Calculated properties

Compound	Space group	Case	Method	Remark	Result	experiment
hafnium orthosilicate (HfSiO4)	Cmmm, no. 65	(010) in-plane biaxial strain of +1.2%	r²SCAN	-	hole mass (harmonic mean over directions) 1.647 m_e; energy relative to the unstrained cell 6.946 meV/atom; mean in-plane stress, positive in tension 9.283 GPa	-
N3I	Cmc21	at 4 GPa	HSE06+D3	-	electron effective mass 3.06 m_e	-
Fe5Pt2	C2/m, no. 12	-	LDA	-	magnetic moment 1.98 μB/atom	-
RbCaSbBr6	P312	-	HSE06	-	computed band gap 3.89 eV	-
K2SiAs2	Ibam, no. 72	-	PET-MAD-S 1.6 (machine-learned potential)	-	volume 29.7 Å³/atom	-
TiTaPt2AlCu3	Pmm2, no. 25	-	BLYP	-	density of states within about 0.2 eV of the Fermi level 0.628 states/eV per atom	-
ZnIn3AsSe4	P1	P1 order with 50% unlike pairs	r²SCAN	-	computed band gap 1.26 eV	-
Hf4ZrS8Te2	P3m1, no. 156	-	rVV10	-	formation energy -1.50 eV/atom	-
Y3AgPd2Si2Ge	Amm2, no. 38	-	BLYP	-	density of states within about 0.2 eV of the Fermi level 0.561 states/eV per atom	-
CdSiBr6	R-3, no. 148	-	HSE06	-	computed band gap 2.19 eV	-
CrB-type NbB	Cmcm	+2.25% biaxial strain in the (001) plane	OFR2	-	volume 11.7 Å³/atom	unstrained NbB (Cmcm): volume 11.39 Å³/atom (diffraction)
Y2ZnSnO6	C2/m, no. 12	-	HSE06	-	computed band gap 4.26 eV	-
LaGaN2	P3_121, no. 152	uniaxially strained by -2.4% along [0001]	HSE06	-	electron effective mass 0.98 m_e	-
calcium pyroniobate (Ca2Nb2O7)	C2/m, no. 12	+2% (001) biaxial strain, out-of-plane dimension fixed	r²SCAN	-	computed smallest direct gap 4.677 eV	-
Na4GaCl5	C2/m, no. 12	-	LDA	-	volume 21.6 Å³/atom	-
TiNi2Al5	I4/mmm, no. 139	-	SCAN	doubtful: it includes the strain energy of another functional's geometry	formation energy -0.62 eV/atom	-
4H-Ge	P63/mmc	+3% uniaxial strain along [0001], other dimensions held	LAK	-	energy relative to the unstrained cell 9.611 meV/atom; uniaxial stress, positive in tension 4.115 GPa	-
CrGeF4	C2/c	at 3 GPa	HSE06	-	magnetic moment 0.67 μB/atom	-
TaV5Nb	P-1, no. 2	-	HSE06	-	computed band gap 0.00 eV	-
MnPdPtO6	P-31c	-	r2SCAN+rVV10	-	electron effective mass 1.07 m_e	-
InAl3As2Bi2	P3m1, no. 156	at the lattice parameters of InAl3As2Sb2	rMS-RPBEl	-	density of states within about 0.2 eV of the Fermi level 0.114 states/eV per atom	-
Al2GaTe3	C2/m, no. 12	-	PET-OMAD-S+D3(BJ) (machine-learned potential)	-	formation energy -0.25 eV/atom	-
Ta7Cu6	R-3m, no. 166	(0001) in-plane biaxial strain of +1.5%	r²SCAN	-	strain normal to the (0001) plane -1.089 %	-
La2Pt5Si2	P4/mmm	on the lattice of Y2Pt5Si2	PET-OMat-S (machine-learned potential)	-	elastic constant C44 80.11 GPa; Poisson's ratio (Hill average) 0.366; longitudinal speed of sound in a polycrystal 4.401 km/s; transverse speed of sound in a polycrystal 2.020 km/s; elastic Debye temperature 261.6 K	-
Y2Cr2CSi2	C2/m, no. 12	-	PET-OMat-S (machine-learned potential)	-	lowest optical phonon at the zone centre (negative if imaginary) 148.9 cm⁻¹	-
YMn2Co2	I4/mmm, no. 139	at the lattice parameters of YTi2Co2	r²SCAN	-	density of states within about 0.2 eV of the Fermi level 0.994 states/eV per atom; spin polarisation near the Fermi level -51.34 %; largest spin moment on one atom 3.438 μB	-
ScAg5As	P4/mmm, no. 123	at the lattice parameters of ScPd5As	MACE-MPA-0 (machine-learned potential)	-	elastic constant C44 52.73 GPa; Poisson's ratio (Hill average) 0.412; longitudinal speed of sound in a polycrystal 5.048 km/s; transverse speed of sound in a polycrystal 1.951 km/s; elastic Debye temperature 259.0 K	-
CaNiCl4	I4/mcm, no. 140	-	PBEsol	-	volume 21.3 Å³/atom	-
CoPt2Zn	P4mm	-	AM05+SOC	-	computed band gap 0.00 eV	-
TiZrTaSe6	P3m1, no. 156	(0001) in-plane biaxial strain of +1.5%	GAM	-	computed band gap 0.00 eV	-
Na4MgSi2Se6	C2, no. 5	uniaxially strained by -1% along [100]	MS1	-	electron effective mass 0.77 m_e	-
ScSeF	Pmmn, no. 59	-	DSH	-	computed smallest direct gap 3.237 eV	-